Compound & Space group & expt. & Functional & Volume per atom [Å^3/atom] \\
\hline
GeN & P21/m & - & r2SCAN & 13.6 \\
Co3Se4 & C2/m & volume 16.29 Å³/atom (diffraction) & PBEsol & 15.3 \\
CoTi2N2 & P4/nmm & - & r2SCAN & 9.9 \\
NiTiTe4 & P2/m & - & r2SCAN+rVV10 & 24.4 \\